DFT results

Task: estimate the MACE-MPA-0+D3(BJ) (machine-learned potential) result for a sheet of InSbSe3 (space group R3m) (1 layer).
Answer: formation energy from the elements -0.37 eV per atom

Q: What does DFT (PBEsol) give for the (11-20) facet of CdBe3S3Se (space group #160) (5.4 Å film)?
A: The EA is 4.15 eV.

Task: estimate the HSE06@PBE result for the (100) surface of HfO2 (space group P42/nmc) (10.7 Å film).
Answer: calculated direct band gap 5.591 eV
In experiments on bulk HfO2 (monoclinic, P21/c), the smallest direct gap is 5.61 eV (powder, 300 K, diffuse reflectance).

Q: What does hybrid DFT (HSE06) give for the (110) facet of aluminium antimonide (AlSb) (13.1 Å film)?
A: The EA is 4.04 eV.
In the lab, the (110) surface of AlSb (F-43m) shows an electron affinity of 3.6 eV (single crystal, (110) face, 300 K).

Task: estimate the DFT (r2SCAN) result for the (100) surface of Pb7S6Se (space group C2/m) (8.6 Å film).
Answer: EA 3.83 eV

Task: estimate the EAM (force field) result for Cu5W (space group #182).
Answer: lowest q = 0 optical phonon frequency ν_opt (minus sign if imaginary) -36.83 cm^-1

Q: What does PBEsol+D3(BJ) give for the (100) facet of Al4Ba (space group #139) (13.6 Å film) (remark: doubtful)?
A: The DOS near E_F (about ±0.2 eV) is 0.372 states/eV per atom.

Task: estimate the DFT (LDA) result for a sheet of hafnium(IV) telluride (HfTe2) (space group #164) (1 layer) (remark: doubtful: it includes the strain energy of another functional's geometry).
Answer: formation energy from the elements -0.73 eV per atom

Q: What does PBE+D3(BJ) give for a neutral vacant selenium site (site 5 of 5) in Pt3TeSe5 (space group #8) (27-atom cell)?
A: The DOS near E_F (about ±0.4 eV) is 0.366 states/eV per atom.

Q: What does PET-MAD-S 1.6+D3(BJ) (machine-learned potential) give for W2MoSi4Ge2 (space group C2)?
A: The formation energy from the elements is -0.20 eV per atom.

Q: What does PBE+D3(BJ) give for Se (space group P3121)?
A: The lattice parameter a is 4.063 Å and the unit cell dimension c is 5.129 Å.
Experimentally, it has a = 4.364, c = 4.959 Å (grey, hexagonal (A8), 293 K).

Q: What does DFT (LDA) give for SnVS2Se2 (space group #12)?
A: The net magnetic moment μ is 0.06 Bohr magnetons per atom.

Task: estimate the AM05 result for the (11-20) surface of 2H-AuAlO2 (space group P63/mmc) (5.9 Å film).
Answer: calculated bandgap 1.20 eV

Q: What does DFT (PBEsol) give for a neutral vacant nitrogen site in aluminium nitride (AlN) (36-atom cell)?
A: The calculated largest spacing between adjacent energy levels near the Fermi level is 2.712 eV and the calculated highest occupied to lowest unoccupied eigenvalue gap is 0.000 eV.
In the lab, undoped AlN (adamantine, P63mc) shows a band gap of 6.2 eV (300 K).

Task: estimate the PET-OMat-S (machine-learned potential) result for a phosphorus atom occupying a sulfur lattice site in ordered PtS0.5TeSe0.5 (space group #156) (1 in 4) (remark: doubtful: it includes the strain energy of another functional's geometry).
Answer: ΔE_sub 0.20 eV

Q: What does PET-OMat-S (machine-learned potential) give for Al3PAs2 (space group #44)?
A: The average volume per atom is 22.6 A^3/atom.

Task: estimate the DFT (LDA) result for neutral interstitial aluminum in Al3NiPd (space group #156) (30-atom cell, from the pure elements) (remark: doubtful).
Answer: energy of formation 0.35 eV

Q: What does DFT (PBE) give for the (11-20) facet of HfSiC2 (space group #186) (5.0 Å film)?
A: The mean nearest-neighbour (NN) spacing is 1.917 Å, the separation of the film's two opposite outermost atomic planes is 3.506 Å and the minimum distance between any two atoms is 1.790 Å.

Task: estimate the LDA+SOC result for Pd5CdSe (space group P4/mmm).
Answer: DOS near E_F (about ±0.4 eV) 0.375 states/eV per atom

Q: What does rev-vdW-DF2 give for the (10-10) surface of NiAs-type SnCu (space group P63/mmc) (14.6 Å film)?
A: The calculated bandgap is 0.00 eV.

Q: What does DFT (PBE) give for a lithium atom occupying a magnesium lattice site (site 2 of 2) in ordered Mg2Ge0.5Si0.5O4 (space group #156) (1 in 8)?
A: The maximum local spin moment is 0.137 μB.

Q: What does PBE0 give for ordered In0.5Ga0.5N (space group #115) (remark: doubtful: it includes the strain energy of another functional's geometry)?
A: The ΔH_mix relative to InN (F-43m) and GaN (F-43m) is 51.43 meV per atom.

Q: What does DFT (LDA) give for Cs substituting for Ba in BaSrF2I2 (space group R-3m) (1 in 4) (remark: doubtful: the moment doesn't fit the electron count, so bands are partly filled on this k-mesh)?
A: The calculated largest spacing between adjacent energy levels near the Fermi level is 1.508 eV and the calculated highest occupied to lowest unoccupied eigenvalue gap is 0.000 eV.

Q: What does WC give for the (11-20) surface of Al2CTe (space group R3m) (3.6 Å film)?
A: The IP is 4.91 eV.

Task: estimate the TPSS result for a gallium atom occupying a silicon lattice site in trichromium silicide (Cr3Si) (space group #223) (1 in 8) (remark: doubtful: it includes the strain energy of another functional's geometry).
Answer: ΔE_sub 1.24 eV

Q: What does PBEsol+D3 give for the (101) facet of ordered Ba0.5Sr0.5Cl2 (space group #123) (8.2 Å film)?
A: The EA is 1.26 eV.

Q: What does PET-MAD-S 1.6 (machine-learned potential) give for ordered In0.8Ga0.2P0.4As0.6 (space group #44) (remark: without LO-TO splitting)?
A: The top zone-centre optical mode is 319 cm^-1.

Task: estimate the DFT (PBE) result for a neutral Ga vacancy (next to 1 As and 3 Sb) in Ga4PAs2Sb (space group P3m1) (32-atom cell).
Answer: average outward relaxation of the first-neighbor shell around the defect -0.338 Å and maximum atomic displacement in the host lattice 0.368 Å

Q: What does RPBE give for a neutral vacant gallium site (next to 6 O) in Ga3NO3 (space group #166) (28-atom cell, from the pure elements) (remark: doubtful: it includes the strain energy of another functional's geometry)?
A: The energy of formation is 7.12 eV.

Task: estimate the DFT (r2SCAN) result for the (110) facet of B2 nickel monoaluminide (10.2 Å film) (remark: doubtful: it includes the strain energy of another functional's geometry).
Answer: E_surf 1.84 J/m^2

Task: estimate the r2SCAN+D3(BJ) result for WMo2NbSe8 (space group #25).
Answer: average volume per atom 20.8 A^3/atom

Task: estimate the MACE-MPA-0+D3(BJ) (machine-learned potential) result for the (100) facet of Ti2LaKO6 (space group #121) (8.2 Å film).
Answer: E_surf 1.23 J/m^2